Calculated properties

[GGA-PBE] rock-salt LiF: computed band gap = 9.2 eV [lab value: band gap = 13.6 eV (NaCl structure)]
[HSE06@PBE] RbInBr4 [P21/c]: computed band gap = 2.9 eV
[GW (G0W0 from PBEsol)] WMo3Te6S2 [Pm]: computed band gap = 0.9 eV
[PBE+D4] LiAgF2 [P63/mmc]: computed band gap = 1.8 eV
[GGA-PBE] MoCoSi [Pnma], (100) face, 12.1-Å-thick slab: computed band gap = 0.0 eV
[PBE0] zinc-blende ZnSe: computed band gap = 2.7 eV [lab value: band gap = 2.82 eV]
[RPBE] In3P2As [P3m1], (11-20) face, 8.4-Å-thick slab: computed band gap = 1.2 eV
[HSE06@PBE] chalcopyrite AgGaS2, (110) face, 8.0-Å-thick slab: computed band gap = 2.9 eV [lab value: bulk AgGaS2 (I-42d): band gap = 2.73 eV (direct)]
[GGA-PBE] ordered AlP0.8As0.2 [R3m], (11-20) face, 3.9-Å-thick slab: computed band gap = 2.2 eV
[GGA-PBEsol] CaC2 [I4/mmm]: computed band gap = 1.1 eV
[GGA-PBEsol] Hf2NiCu [Amm2], (010) face, 4.8-Å-thick slab: computed band gap = 0.0 eV
[PBE0@PBE] ilmenite-type MgGeO3 [R-3]: computed band gap = 6.4 eV [lab value: MgGeO3 (Pbca): optical gap = 5.68 eV (polycrystal, 295 K, diffuse reflectance)]
[GGA-PBEsol] CsBaI3 [Pnma], (010) face, 5.2-Å-thick slab: computed band gap = 4.1 eV
[LDA] KAgAlF5 [Pmmm]: computed band gap = 2.9 eV
[GGA-PBE] YIn2GaN4 [Cm]: computed band gap = 0.4 eV
[GW (G0W0 from PBEsol)] Rb2O6IBr [R3m]: computed band gap = 5.6 eV
[HSE06+D3(BJ)] BiSb3O2S4, sheet: computed band gap = 2.6 eV
[GGA-PBEsol] SnS2 [Fd-3m], (001) surface, 7.8 Å film: computed band gap = 1.0 eV [lab value: bulk SnS2 (2H polytype, hexagonal layered, P-3m1): band gap = 2.25 eV (single crystal, 300 K, FTIR optical absorption)]
[LDA] ZnCl2 [R-3m], sheet, 4 layers thick: computed band gap = 4.0 eV
[HSE] ordered PbSe0.6Te0.4 [C2/m], (100) face, 19.4-Å-thick slab: computed band gap = 1.0 eV
[GGA-PBEsol] CuPt-ordered InGaSb2 [R3m], (11-20) surface, 8.9 Å film: computed band gap = 0.6 eV [lab value: bulk Ga0.5In0.5Sb (alloy, F-43m): band gap = 0.34 eV]
[HSE06@PBE] Cd3STe2 [P31m]: computed band gap = 1.1 eV
[PBE+D3(BJ)] MoPBr [P63mc], sheet, 1-layer: computed band gap = 0.3 eV
[HSE06@PBE] SnS [Pnma], (010) face, 4.0-Å-thick slab: computed band gap = 1.8 eV [lab value: bulk SnS (herzenbergite, Pnma): band gap = 1.1 eV (indirect)]